Simulation summary

Calculations on an antimony-on-selenium substitution in Ag₂TeS₂Se [No. 36] (1 in 4) with GGA-PBEsol yield a theoretical gap between filled and empty levels of 0.000 eV. Experimentally, undoped LaAlO3 (perovskite, R-3c) has a band gap of 5.6 eV. With HSE, we obtain for a tantalum-on-lanthanum substitution in rhombohedral perovskite LAO (1 in 8) a theoretical widest gap near the Fermi level of 3.786 eV, a theoretical gap between filled and empty levels of 1.407 eV, a net spin moment of the cell of 2 μB and a largest spin moment on one atom of 1.395 μB. Calculations on intermetallic Ti₅NiGa₄ [No. 123] with r2SCAN+rVV10 yield a density of states within about 0.2 eV of the Fermi level of 0.744 states/eV per atom. Calculations on a two-dimensional structure of In₆TeS₂Se₃ with BLYP+D3(BJ) (remark: doubtful) yield an ionization energy of 5.44 eV. Calculations on a silicon-on-phosphorus substitution (site 2 of 4) in AlGa₆P₄As₃ [No. 44] (1 in 8) with r²SCAN yield a lattice constant a of 3.918 Å, a lattice constant b of 3.919 Å, a lattice constant c of 39.12 Å, a mean distance from the doped site to its 4 nearest neighbours of 2.391 Å and a change in volume per atom of 0.641 %. Calculations on Ge substituting for Sn in K2CdSn [Cmcm] (1 in 8) with r²SCAN yield a lattice constant a of 10.85 Å, a lattice constant b of 8.580 Å, a lattice constant c of 6.424 Å, a mean distance from the doped site to its 2 nearest neighbours of 2.616 Å and a change in volume per atom of -1.365 %. Calculations on Al₄Si₄Te₃Se [No. 6] with r2SCAN+rVV10 yield a hole mass (harmonic mean over directions) of 0.383 m_e, a shear modulus (Hill average) of 21.84 GPa, a Young's modulus (Hill average) of 53.99 GPa, an energy of mixing from AlSiTe and AlSiSe in the R-3m structure of 4.983 meV/atom and a Poisson's ratio (Hill average) of 0.236. With HSE, we obtain for a neutral Bi interstitial in Sr2AuBiO6 [C2/m] (50-atom cell) a theoretical widest gap near the Fermi level of 1.276 eV, a theoretical gap between filled and empty levels of 0.960 eV, a net spin moment of the cell of 1 μB and a largest spin moment on one atom of 0.191 μB. With MACE-MPA-0 (machine-learned potential), we obtain for As substituting for Te in Cu2HgGeSe2Te2 [C2] (1 in 8) a substitution energy of 0.46 eV. With GGA-PBEsol, we obtain for a sulfur-on-oxygen substitution (site 1 of 4) in zinc silicate-V (1 in 16) a substitution energy of 4.22 eV. Calculations on P substituting for Si in Li4Mg2SiGe [Cmm2] (1 in 4) with r2SCAN0 (remark: doubtful) yield a theoretical widest gap near the Fermi level of 0.486 eV, a theoretical gap between filled and empty levels of 0.000 eV, a net spin moment of the cell of 0.000 μB and a largest spin moment on one atom of 0.000 μB. Calculations on an indium-on-silicon substitution in Y₄SiAsS₂ [No. 10] (1 in 4) with HSE yield a substitution energy of 1.85 eV. Measurements on bulk Cu2GeSe3 (monoclinic) find a band gap of 0.78 eV. With HISS, we obtain for the (100) facet of copper germanium selenide [No. 36] (11.7 Å film) a theoretical band gap of 1.71 eV. Calculations on the (100) surface of MgAuZn2 [I4/mmm] (4.0 Å film) with GGA-PBEsol yield a surface energy of 1.00 J/m2. With GGA-PBEsol, we obtain for a magnesium-on-copper substitution (site 2 of 3) in intermetallic Co₂NiCu₃Al₆ [No. 1] (1 in 9) a lattice constant a of 5.035 Å, a lattice constant b of 5.035 Å, a lattice constant c of 6.495 Å, a mean distance from the doped site to its 8 nearest neighbours of 2.630 Å and a change in volume per atom of 1.780 %. Calculations on a scandium-on-niobium substitution in intermetallic NbAu₂ [No. 191] (1 in 9) with OFR2 yield a density of states within about 0.4 eV of the Fermi level of 0.350 states/eV per atom. When CaAs (P-62m) is measured, the volume is 26.39 Å³/atom (diffraction). With GGA-PBEsol, we obtain for the calcium arsenide CaAs [No. 189] a volume of 25.7 Å³/atom. Calculations on chalcopyrite copper gallium disulfide with MACE-MPA-0+D3(BJ) (machine-learned potential) yield an energy of formation of -0.66 eV/atom. Calculations on a neutral missing sulfur atom (next to 1 Mo and 2 W) in Mo₃WS₂Se₆ [No. 6] (24-atom cell) with HISS+SOC yield a theoretical widest gap near the Fermi level of 0.766 eV and a theoretical gap between filled and empty levels of 0.766 eV. Calculations on CuScSeS [No. 8] with HSE yield an elastic Debye temperature of 333.2 K. With HSE12s, we obtain for the (101̄0) facet of aluminum silicide Al₅Si [No. 189] (16.9 Å film) a theoretical band gap of 0.00 eV. With HSE, we obtain for alpha-CdUO₄ a theoretical widest gap near the Fermi level of 3.534 eV and a theoretical gap between filled and empty levels of 3.534 eV. With GGA-PBEsol, we obtain for Co3NiAg2Al15 [Cm] a density of 4.642 g/cm³, a mean distance to the nearest neighbour of 2.561 Å, a lattice constant a of 4.913 Å, a lattice constant b of 8.512 Å, a lattice constant c of 14.74 Å and a β of the conventional cell of 96.49 °. Calculations on a film, in (010) orientation, of beryllium zinc selenide BeZnSe₂ (about 8 Å thick ({110} on the underlying cubic axes)) with GGA-PBEsol yield a lattice constant a of 3.793 Å, a lattice constant b of 5.379 Å, a mean distance to the nearest neighbour of 2.262 Å and a height between the outermost atoms of 5.909 Å. Calculations on a two-dimensional structure of magnesium nickel bromide Mg₂NiBr₆ [No. 12] (2 layers) with r2SCAN+rVV10 yield a net moment of 0.22 μB/atom. With r²SCAN, we obtain for a neutral Ba vacancy in Ba2Ag6As5 [I4/mmm] (26-atom cell) a density of states within about 0.4 eV of the Fermi level of 0.288 states/eV per atom. With GGA-PBEsol, we obtain for the (101̄0) facet of intermetallic HfZr₂Co₃ [No. 164] (7.7 Å film) a mean distance to the nearest neighbour of 2.500 Å, a distance between the film's outermost nuclei of 6.248 Å and a shortest distance between two atoms of 2.427 Å. With r²SCAN, we obtain for the (101) facet of intermetallic OsAl₂ [No. 139] (8.9 Å film) a mean distance to the nearest neighbour of 2.553 Å, a distance between the film's outermost nuclei of 7.729 Å and a shortest distance between two atoms of 2.532 Å. Calculations on Mg2Zn3S4Te [R3m] with r²SCAN yield a volume of 22.6 Å³/atom. Calculations on the barium strontium indium iodide BaSrIn₂I₆ [No. 146] with SevenNet-l3i5 (machine-learned potential) yield a shear modulus (Hill average) of 1.97 GPa, a Young's modulus (Hill average) of 5.34 GPa, an elastic constant C11 of 9.62 GPa, an elastic constant C12 of 6.19 GPa, an elastic constant C13 of 4.74 GPa and an elastic constant C33 of 6.08 GPa. Calculations on LaAl2C2 [P-3m1] with vdW-DF3-opt1 yield a theoretical band gap of 0.00 eV. Calculations on the strontium palladium phosphide SrPdP [No. 187] with SevenNet-0 (machine-learned potential) yield a volume of 22.3 Å³/atom.